1. AlB2-type TiB2 (space group P6/mmm): GGA-PBEsol theoretical density 4.595 g/cm^3, average nearest-neighbor distance 1.948 Å, unit cell dimension a 3.017 Å, length of lattice vector c 3.185 Å, mean Ti-site bond distance (CN = 12) 2.360 Å [measured: density = 4.45 g/cm³ (ceramic), a = 3.03, c = 3.22 Å (hexagonal)]
2. B2AsSb (space group P-4m2), at 8 GPa: PET-OMat-S (machine-learned potential) mean phonon thermal conductivity κph at a temperature of 300 K 307.4 W/m·K, lattice thermal conductivity perpendicular to the c axis at 300 K 346.1 W/m·K, c-axis lattice thermal conductivity at 300 K 229.9 W/m·K, direction-averaged lattice contribution to the thermal conductivity at 300 K with every element isotopically pure 381.3 W/m·K
3. rock-salt YSe (space group Fm-3m): GGA-PBEsol (remark: without LO-TO splitting) ω_max(Γ) 213 cm^-1
4. CuAu-type NbIr: LDA near-Fermi-level density of states (DOS, window half-width ≈ 0.2 eV) 0.788 states/eV per atom, Fermi velocity averaged over the Fermi surface 6.443 10⁵ m/s, Hill-averaged shear modulus GH 119.7 GPa, VRH Young's modulus 316.4 GPa, elastic stiffness constant C11 487.4 GPa, elastic stiffness constant C12 146.6 GPa [measured: Young's modulus = 268 GPa (L1_0)]
5. YAgSb2 (space group P4/nmm): GGA-PBE computed E_gap 0.00 eV
6. K3LiBr4 (space group Pm-3m): PBE+D3 transverse wave speed cT in a polycrystalline solid 1.768 km/s, elastic-constant Debye temperature TD 182.3 K
7. Nb2C (space group P-3m1): r²SCAN ab-plane electron-phonon resistivity at 300 K 24.61 micro-ohm cm, c-axis ρe-ph at 300 K 20.43 micro-ohm cm, dimensionless electron–phonon coupling λel-ph 0.207, electron mean free path at 300 K 12.97 nm [measured: Nb2C (hcp, P63/mmc): resistivity = 65 μΩ cm (298 K)]
8. antifluorite Li2Se (space group Fm-3m): AM05 mean atomic volume 17.9 Å³/atom [measured: volume = 18.05 Å³/atom (diffraction)]
9. ZrWC (space group P3m1): PET-OMat-S (machine-learned potential) incompressibility 202 GPa
10. zinc-blende BAs, +1.2% biaxial strain in the (111) plane: GFN1-xTB (tight binding) mean atomic volume 13.3 Å³/atom [measured: unstrained BAs (F-43m): volume = 13.63 Å³/atom (diffraction)]
11. ZrTaSi2 (space group P4/mmm): PW91 near-Fermi-level density of states (DOS, window half-width ≈ 0.2 eV) 0.540 states/eV per atom, Fermi velocity averaged over the Fermi surface 4.442 10⁵ m/s
12. Ga2AlPSb2 (space group I-4m2): PBE+D2 electron effective mass 0.18 m0
13. MgZn2O3 (space group I4/mmm), -1.5% uniaxial strain along [001]: GGA-PBEsol (remark: doubtful) direction-averaged hole mass mh (harmonic mean) 1.089 m0, uniaxial stress σ (positive in tension) -3.186 GPa
14. zinc-blende InP, -0.5% uniaxial strain along [111]: GFN1-xTB (tight binding) mean atomic volume 26.6 Å³/atom [measured: unstrained InP (F-43m): volume = 25.03 Å³/atom (diffraction)]
15. NaAlGe (space group P4/nmm): PET-OMat-S (machine-learned potential) mean atomic volume 21.8 Å³/atom [measured: volume = 21.46 Å³/atom (diffraction)]
16. NbSiC2 (space group P-4m2): GGA-PBEsol elastic-constant Debye temperature TD 417.4 K